First-principles data

Within DFT (LDA), ZrTaGe2 in Pmm2 (at 10 GPa) is found to have a mean density of states in a window of roughly ±0.2 eV centred on EF of 0.465 states/eV per atom.

Within rev-vdW-DF2, Mo4S5SeTe2 in P3m1 (-3% biaxial strain in the (0001) plane) is found to have a lattice strain Δd/d0 of the (0001) planes of 1.367 %.

Within DFT-PBE, Ge1 S1 Sb2 Te3 in Imm2 is found to have a heat of formation of -0.01 eV/atom.

Within DFT-PBE, C5 Si4 V1 in R3m is found to have a heat of formation of -0.13 eV/atom.

Within DFT-PBEsol, Hf1 O8 Ti2 Zr1 in Cm (uniaxially strained by -3% along [010]) (remark: without LO-TO splitting) is found to have a top zone-centre optical mode of 853 cm⁻¹.

fluorite-type Al2Cu in Fm-3m (-3% biaxial strain in the (001) plane) was studied in DFT-PBEsol (remark: doubtful), where its ⟨σ∥⟩ (tension positive) equals -5.939 GPa.

Within DFT-PBEsol, K2MnF4 in I4/mmm (+1.5% uniaxial strain along [110]) is found to have a largest atomic spin magnetic moment of 4.378 μ_B, an E_strain of 0.393 meV/atom and a uniaxial normal stress (compression negative) of 0.627 GPa. As measured, unstrained K2MnF4 (K2NiF4 type, I4/mmm) has an ordered moment of 4.54 μB (single crystal, for Mn, 4.2 K, neutron scattering).

Zr2AgCu3 in P3m1 was studied in DFT (r2SCAN), where its mean density of states in a window of roughly ±0.2 eV centred on EF equals 0.596 states/eV per atom.

Within HSE06@PBE, Au6 Cs4 S5 in P31m (uniaxially strained by -0.5% along [11-20]) is found to have a calculated Eg of 3.12 eV.

Within DFT (LDA), Hf3 N5 Nb2 in R-3m (pressure: 12 GPa) is found to have a V/N of 10.5 Å^3/atom.

Within DFT-PBE, P4 Si3 in P63/m is found to have a unit cell dimension a of 9.799 angstrom, a lattice parameter c of 3.685 angstrom, a density ρ of 2.256 g/cm^3, an average distance from each atom to its closest neighbor of 2.259 angstrom, a min. P–1NN distance of 2.254 angstrom and a longest center-to-vertex distance in the P coordination polyhedron of 2.268 angstrom.

Within DFT (LDA), Al3 Ga2 In1 P6 in Pm is found to have a hole eff. mass (directional harmonic avg.) of 0.301 mₑ.

Within GFN1-xTB (tight binding), ordered Si0.1Ge0.9 in Imm2 ((100) biaxial strain, ε = -1%) is found to have a V/N of 23.8 Å^3/atom.

AuBiTe2O8 in P2 was studied in DFT-PBEsol (remark: doubtful: the cell's symmetry or starting geometry may have kept it from a lower structure), where its V/N equals 15.1 Å^3/atom.

Cu1 Zr3 in Pm-3m (-1.5% axial strain along [111] at fixed cross-section) was studied in DFT-PBEsol, where its mean density of states in a window of roughly ±0.2 eV centred on EF equals 1.184 states/eV per atom, its ⟨vF⟩ equals 3.077 10⁵ m/s, its E_strain equals 2.167 meV/atom and its uniaxial normal stress (compression negative) equals -2.314 GPa.

Hf3TiN2 in Amm2 (+1.2% uniaxial strain along [001]) was studied in PET-OMat-S (machine-learned potential), where its V/N equals 14.8 Å^3/atom.

Within DFT-PBE, Fe5 Nb3 V3 Zn1 in R3m is found to have a heat of formation of -0.08 eV/atom.

Within MACE-MPA-0 (machine-learned potential), Lu1 O7 Sc1 Si2 in C2 (strained +1.8% in shear between [010] and [001]) is found to have an E_strain of 0.974 meV/atom and a τ of 1.411 GPa.

Within mBJ, Ni1 O1 in R-3m is found to have a net spin moment of 0.00 Bohr magnetons per atom.

Hf1 Nb1 Si1 in Pnma was studied in MACE-MPA-0 (machine-learned potential), where its V/N equals 17.6 Å^3/atom.

Within DFT (LDA), As1 Nb1 in I41md is found to have a V/N of 17.1 Å^3/atom. As measured, As1 Nb1 (I41md) has a volume of 17.39 Å³/atom (diffraction).

Within PET-OMAD-S+D3(BJ) (machine-learned potential), Cd2SeTe in P-4m2 (-2.4% biaxial strain in the (001) plane) (remark: without LO-TO splitting) is found to have a top zone-centre optical mode of 184 cm⁻¹.

Within DFT-PBE, O6 Si2 Sn1 in C222 is found to have a unit cell dimension a of 5.264 angstrom, a cell parameter along the b axis of 9.621 angstrom, a lattice parameter c of 5.923 angstrom, a density ρ of 2.999 g/cm^3 and an average distance from each atom to its closest neighbor of 1.669 angstrom.

Sn3SSe5 in R3 was studied in PET-OMAD-S+D3(BJ) (machine-learned potential), where its V/N equals 23.0 Å^3/atom.